Simulation summary

compound	theory	V/N [A^3/atom]	lab value
ε-dititanium nitride	r2SCAN+rVV10	12.2	volume = 12.37 Å³/atom (diffraction)